First-principles data

At the r2SCAN level, Ag$_3$F$_8$Na$_5$ (R$\bar{3}$m) shows a density of 4.64 g/cm³, an energy above competing phases of 18 meV/atom and a cohesive energy of 3.58 eV/atom.

At the r²SCAN linear response level, RbLuMnSe3 (Cmcm) shows a magnon bandwidth by linear response of 32 meV, a Curie-Weiss temperature by linear response of -339 K and a magnon speed by linear response of 20.0 km/s.

At the r²SCANh level, Li$_3$NaO$_4$Ti (Fmm2) shows a magnetic moment of 0.0 μB per atom.

According to r²SCAN+rVV10, BeMn$_2$Ni (P4/mmm) has a magnetic moment of 0.0 μB per atom.

At the r²SCANh level, BGaS$_4$Zn (I$\bar{4}$) shows a formation energy of -0.7 eV per atom.

At the r2SCAN level, Rb3InV2O8 (P-3m1) shows a density of 4.28 g/cm³, an energy above competing phases of -11 meV/atom and a cohesive energy of 5.02 eV/atom.

According to r²SCAN+rVV10, ordered Hg$_{0.5}$Zn$_{0.5}$Po (P3$_2$21) (non-spin-polarized) has a bulk modulus of 34 GPa.

At the r²SCAN+U level, Cr$_8$O$_{25}$Tl$_4$ (Cm) shows a magnetic moment of 0.0 μB per atom.

At the HSE06 level, F$_2$OPd$_2$ (I4$_1$/amd) shows a calculated least direct gap of 2.92 eV.

According to r2SCAN, Ag$_2$Nb$_4$O$_{11}$ (C2/m) has a formation energy of -2.4 eV per atom.

At the r2SCAN level, F$_4$ORb$_2$V (P4mm) (remark: the magnetic order is undecided) shows a magnetic moment of 0.1 μB per atom.

According to r2SCAN, As$_5$Fe$_4$Ni$_5$ (I$\bar{4}$) has a density of 7.04 g/cm³, an energy above competing phases of 59 meV/atom, a cohesive energy of 4.18 eV/atom and a states at Fermi level of 0.28 per eV per atom.

According to r2SCAN, Be$_2$Ta$_2$Ti (P4/mbm) has a magnetic moment of 0.0 μB per atom.

According to r²SCAN+rVV10, KNaPtTe2 (C2/m) has a volume of 29 Å³ per atom.

According to r2SCAN, LiSiZn (P$\bar{6}$m2) has a magnetic moment of 0.0 μB per atom.

At the PBE level, Ga$_{11}$Hf$_3$ (P4/mmm) shows a calculated band gap of 0.0 eV.

According to r²SCAN+U+rVV10, Cl$_8$CrTl$_5$ (Cmmm) has a volume of 34 Å³ per atom.

At the r2SCAN level, In$_4$O$_7$Rb$_2$ (P$\bar{3}$1m) shows a volume of 16 Å³ per atom.

At the HSE06 level, Cu$_2$O$_4$W (Fmm2) shows a calculated least direct gap of 1.73 eV and a density of 6.68 g/cm³. In the lab, Cu2O4W (P1) shows a band gap of 1.97 eV (powder, diffuse reflectance).

At the r2SCAN level, AlBe$_4$Ti$_4$ (Immm) shows a formation energy of -0.2 eV per atom.

At the r2SCAN level, BNbO$_4$ (I4$_1$/a) shows a volume of 8 Å³ per atom. In experiments on BNbO4 (I41/amd), the volume is 8.81 Å³/atom (diffraction).

According to spin-polarised G₀W₀@HSE06, CrFeO$_3$ (R$\bar{3}$) (start: HSE06) has a margin from the conduction edge up to the lowest empty d level by G0W0 from HSE06 of 0.00 eV.

According to HSE06+D3, NaOH·H$_2$O (P2$_1$) has a calculated band gap of 6.2 eV.

According to r²SCAN+rVV10, AcLaNa$_2$S$_4$ (R$\bar{3}$m) has a volume of 26 Å³ per atom.

At the HSE06 level, α-FeNaO$_2$ shows a narrowing of the HSE06 gap on aligning the spins of 0.11 eV and a HSE06 gap with parallel spins of 2.78 eV.

At the HSE06 level, MgPRb (P4/nmm) shows a calculated band gap of 2.3 eV.

According to r²SCAN+U, VCl2 (Pmma) has a largest atomic moment of 2.39 μB, a magnetisation of 0.00 T and a lead of parallel spins over the best other order of -133 meV per magnetic atom.

According to r²SCAN+D4, Cl$_2$O$_3$ (P2$_1$2$_1$2$_1$) has a density of 2.24 g/cm³ and an energy above competing phases of 227 meV/atom.

According to r2SCAN, C$_7$Ta$_2$Zr$_6$ (Fm$\bar{3}$m) has a formation energy of -0.9 eV per atom.

At the r2SCAN level, EuGeLi$_2$ (Fm$\bar{3}$m) shows a largest atomic moment of 6.81 μB, a magnetisation of 1.08 T, a size of the spin polarisation at Fermi level of 91 % and a lead of parallel spins over the best other order of 13 meV per magnetic atom.

According to r2SCAN, BaFe$_4$Sb$_{12}$ (Im$\bar{3}$) has a volume of 23 Å³ per atom.

At the r2SCAN level, CuHfLi$_2$O$_4$ (I$\bar{4}$m2) shows a volume of 10 Å³ per atom.